DFT results

ordered In₀.₄Ga₀.₆N (I-4m2, tetragonal), at 2 GPa; r2SCAN50+SOC; calculated smallest direct gap 4.484 eV; vs observed: In0.4Ga0.6N (alloy, P63mc): band gap 2.05 eV (film, optical transmission)